Benchmark for C7H5Br2NO2 (P-1)

Volume: calculated: rVV10 11.97 Å³/atom; r2SCAN+rVV10 11.82 Å³/atom; r2SCAN+D3(BJ) 12.04 Å³/atom; r2SCAN+D3(BJ)-ATM 12.18 Å³/atom; HSE06+D3(BJ) 12.26 Å³/atom; HSE06+D3 12.61 Å³/atom | expt.: 12.35 Å³/atom (293 K, diffraction)